Simulation summary

HgO (space group #154), +4.5% biaxial strain in the (11-20) plane
functional: rVV10
calculated band gap: 1.00 eV
experimental value: unstrained HgO (Pnma): band gap 2.2 eV

Pb2SeTe (space group R-3m), +3% biaxial strain in the (0001) plane, other dimensions held
functional: TPSS
calculated band gap: 0.64 eV
experimental value: unstrained PbSe0.5Te0.5 (alloy, Fm-3m): band gap 0.3 eV (300 K, optical gap)

YbHgSn (space group P63mc), -1% biaxial strain in the (0001) plane
functional: MACE-MPA-0 (machine-learned potential)
lowest optical phonon at the zone centre (negative if imaginary): 60.03 cm⁻¹

YAlF6 (space group #225), -1.5% biaxial strain in the (001) plane
functional: LDA
energy relative to the unstrained cell: 6.423 meV/atom
mean in-plane stress, positive in tension: -4.740 GPa

Ba2LaNbO6 (space group C2/m)
functional: HSE06
volume: 16.0 Å³/atom
experimental value: volume 15.61 Å³/atom (300 K, diffraction)

LaPdAu2 (space group R3m)
functional: HSE06
density of states within about 0.2 eV of the Fermi level: 0.376 states/eV per atom
mean Fermi velocity: 6.128 10⁵ m/s

C3Si4Ge7 (space group #160)
functional: PET-MAD-S 1.6 (machine-learned potential)
formation energy: 0.45 eV/atom

Ga4Se3S5 (space group #1)
functional: PBEsol
volume: 22.5 Å³/atom

CsAuCaTe2 (space group #67)
functional: r²SCAN+rVV10
mean electron effective mass: 0.55 m_e

YMgB4 (space group P6/mmm), 1 + 1 superlattice
functional: r2SCAN
resistivity times mean free path, ρλ (along c): 25.63 10⁻¹⁶ Ω m²

AlBPSb (space group #156)
functional: SCAN0
calculated smallest direct gap: 2.661 eV

L12 Pd3Sn (space group Pm-3m), -1.5% biaxial strain in the (111) plane
functional: SG4
volume: 15.4 Å³/atom
experimental value: unstrained Pd3Sn (Pm-3m): volume 15.71 Å³/atom (diffraction)

Ba2SrMgZn2Se6 (space group C2/m)
functional: r2SCAN
hole mass (harmonic mean over directions): 0.618 m_e

GaB2P2Sb (space group P3m1)
functional: PBEsol
remark: without LO-TO splitting
highest zone-center phonon frequency: 725 cm-1

KAg3SnSe4 (space group #215)
functional: GW (G0W0 from HSE06)
calculated band gap: 2.40 eV

GeSi5N8 (space group #216), +1.6% uniaxial strain along [111], other dimensions held
functional: GFN1-xTB (tight binding)
energy relative to the unstrained cell: 3.477 meV/atom
uniaxial stress, positive in tension: 7.446 GPa

HfCu (space group #129), on the lattice of HfPd
functional: r2SCAN
remark: without LO-TO splitting
highest zone-center phonon frequency: 153 cm-1

Zr8CoNi3 (space group #89)
functional: EAM (force field)
transverse speed of sound in a polycrystal: 2.201 km/s
elastic Debye temperature: 282.4 K

YLu3B4 (space group #8)
functional: PBEsol
volume: 16.4 Å³/atom

VMo2N3 (space group #155)
functional: PET-MAD-S 1.6 (machine-learned potential)
lowest optical phonon at the zone centre (negative if imaginary): 219.6 cm⁻¹

M'-GdTaO4, +3% shear strain between [010] and [100]
functional: OFR2
net magnetic moment: 1.17 μB/atom
experimental value: unstrained GdTaO4 (C2/c): saturation moment per atom 1.147 μB (powder, saturating magnetisation at 2 K and 9 T)

ZrPdAg (space group #107)
functional: r2SCAN
resistivity times mean free path, ρλ (in the basal plane): 15.15 10⁻¹⁶ Ω m²
resistivity times mean free path, ρλ (along c): 17.14 10⁻¹⁶ Ω m²

LaCo2Ga2B (space group #123), +3.38% shear strain between [100] and [001]
functional: r2SCAN
lowest optical phonon at the zone centre (negative if imaginary): 108.2 cm⁻¹

NaFeI4 (space group #82)
functional: PBEsol+SOC
calculated band gap: 0.59 eV